First-principles data

Crystal	Symmetry	Case	Method	Volume [Å³/atom]	experimental value
zinc-blende CdTe	F-43m	+1.6% uniaxial strain along [110]	HSE06	35.5	unstrained CdTe (F-43m): volume = 34.01 Å³/atom (diffraction)